InSbTe$_3$, nanosheet, biaxially strained in plane by +3.2% by MS2 -> computed energy band gap 0.57 eV
BaSrHfTiO6 (space group I-4) by r2SCAN meta-GGA (remark: doubtful: it includes the strain energy of another functional's geometry) -> formation energy -3.57 eV atom⁻¹
FeNi6O8 (space group R-3m) by r2SCAN meta-GGA -> magnetization M 0.27 μB/atom
ZnCd$_3$Te$_2$Se$_2$ (space group Cmm2, orthorhombic) by DFT-LDA -> volume 28.6 Å³ per atom
TlTcO4 (space group I41/a) by DFT-LDA -> formation energy -1.69 eV atom⁻¹
InAlSb2 (space group P-4m2), -1.5% biaxial strain in the (001) plane by DFT-LDA -> energy difference ΔE with respect to the unstrained lattice 3.267 meV/atom, average in-plane stress (σ$_{xx}$ + σ$_{yy}$)/2 (tensile > 0) -1.133 GPa
Ni$_9$Na$_5$O$_{16}$ (space group P2/m, monoclinic) by PBE+U -> magnetization M 0.17 μB/atom
NbSiC$_2$ (space group P6$_3$mc, hexagonal) by PET-OMat-S (machine-learned potential) -> volume 12.5 Å³ per atom
Co$_6$WTa (space group P4/mmm, tetragonal), +1.6% (001) biaxial strain by EAM (force field) -> energy difference ΔE with respect to the unstrained lattice 0.768 meV/atom, average in-plane stress (σ$_{xx}$ + σ$_{yy}$)/2 (tensile > 0) 0.532 GPa
Zn$_3$STe$_2$ (space group C222, orthorhombic), +1.2% (001) biaxial strain by DFT (PBEsol) -> m$_h$* (harmonic average over directions) 0.223 mₑ, energy difference ΔE with respect to the unstrained lattice 1.376 meV/atom, average in-plane stress (σ$_{xx}$ + σ$_{yy}$)/2 (tensile > 0) 0.864 GPa
fluorite-type CoSi$_2$ (space group Fm-3m, cubic) by r2SCAN+rVV10 -> volume 12.5 Å³ per atom; vs measured: volume = 12.87 Å³/atom (diffraction)
NbBiCa$_2$O$_6$ (space group Pmm2, orthorhombic) by DFT (PBE) (remark: doubtful: it includes the strain energy of another functional's geometry) -> formation energy -2.45 eV atom⁻¹
Pd$_2$MnSb (space group Fm-3m, cubic), lattice parameters set to MnNi$_2$Sb values by SevenNet-l3i5 (machine-learned potential) -> C$_{11}$ 322.5 GPa, C$_{12}$ 383.2 GPa, C$_{44}$ 92.66 GPa
Zr3CN2 (space group P-3m1), +0.75% uniaxial strain along [1-100] by DFT (PBEsol) -> unit-cell edge length a 3.269 Å, lattice parameter c 7.922 Å, density 7.137 g/cm³, mean nearest-neighbor separation 2.283 Å, shortest Zr–neighbor distance in the first coordination shell 2.273 Å, maximum first-shell Zr–neighbour separation r$_{max}$ 2.336 Å
ordered Zr$_{0.5}$Ti$_{0.5}$N (space group P-6m2, hexagonal), input structure in space group P-6m2 by r2SCAN meta-GGA -> unit-cell edge length a 3.069 Å, lattice parameter c 5.305 Å, density 6.412 g/cm³, mean nearest-neighbor separation 2.194 Å, shortest interatomic distance involving Ti 2.175 Å
Sn$_2$SrCaO$_6$ (space group P4/mmm, tetragonal), at 6 GPa by TPSS (remark: doubtful) -> m$_h$* (harmonic average over directions) 0.984 mₑ
CoVSi (space group F-43m, cubic) by HSEsol -> computed energy band gap 1.48 eV
Sc2Ge2Te5 (space group P-3m1), -2.4% biaxial strain in the (0001) plane by rev-vdW-DF2 -> energy difference ΔE with respect to the unstrained lattice 9.237 meV/atom, average in-plane stress (σ$_{xx}$ + σ$_{yy}$)/2 (tensile > 0) -2.183 GPa
CrBiO$_3$ (space group R32, rhombohedral), uniaxially strained by -2% along [0001] by DFT (PBEsol) -> mean ε$_{trans}$ 0.638 %
cubic TiSrO$_3$ (space group Pm-3m, cubic) by DFT-LDA -> computed energy band gap 1.73 eV; vs measured: band gap = 3.2 eV (powder, photoelectrochemical photocurrent spectrum)
TaZr4Ti3Si8 (space group Pm) by MACE-MPA-0 (machine-learned potential) -> incompressibility 155 GPa
Sr2CuWO6 (space group I4/m) by DFT-LDA -> magnetization M 0.07 μB/atom
ordered W$_{0.5}$Mo$_{0.5}$Te$_2$ (space group P-6m2, hexagonal) by optB88-vdW -> volume 27.2 Å³ per atom
Sc4InN5 (space group I4/mmm), +1.5% biaxial strain in the (001) plane, other dimensions held by DFT (PBEsol) (remark: doubtful: the gap is so narrow that the bands may be inverted) -> electron effective mass 0.25 mₑ
Mg$_2$GeSiO$_6$ (space group R3, rhombohedral), (0001) plane strained biaxially by -3.6%, remaining dimensions unchanged by rigid-ion Morse (force field) -> energy difference ΔE with respect to the unstrained lattice 46.07 meV/atom, average in-plane stress (σ$_{xx}$ + σ$_{yy}$)/2 (tensile > 0) -23.23 GPa
Al$_3$GaN$_2$P$_2$ (space group Pm, monoclinic) by PET-OMat-S (machine-learned potential) -> Voigt–Reuss–Hill shear modulus 66.30 GPa, polycrystalline Young's modulus (Hill) 167.4 GPa, Poisson's ratio ν$_H$ in the Hill approximation 0.262, Vickers hardness predicted by an empirical model 10.01 GPa, aggregate compressional wave velocity V$_P$ 7.909 km/s, shear sound speed (polycrystalline) 4.491 km/s
YSi$_2$NbO$_8$ (space group I-4, tetragonal), +1.5% (100) biaxial strain by SevenNet-0+D3(BJ) (machine-learned potential) -> energy difference ΔE with respect to the unstrained lattice 3.965 meV/atom, average in-plane stress (σ$_{xx}$ + σ$_{yy}$)/2 (tensile > 0) 4.065 GPa
cubic PbZrO3 (space group Pm-3m) by PET-OMAD-S (machine-learned potential) -> aggregate compressional wave velocity V$_P$ 5.672 km/s, shear sound speed (polycrystalline) 3.064 km/s, θ$_D$ from elastic constants 420.6 K
zinc-blende HgSe by PET-MAD-S 1.6 (machine-learned potential) -> volume 29.8 Å³ per atom; vs measured: volume = 27.98 Å³/atom (diffraction)
TlKCl$_2$ (space group P-3m1, trigonal) by RPBE -> lowest zone-center optical phonon frequency (negative if imaginary) 26.78 1/cm
Ga3AlN2As2 (space group Cm) by DFT (PBE) -> volume 17.5 Å³ per atom
ordered Hg$_{0.5}$Zn$_{0.5}$S (space group P6$_3$mc, hexagonal), uniaxially strained by +0.75% along [1-100] by PET-OMAD-S+D3(BJ) (machine-learned potential) -> volume 21.5 Å³ per atom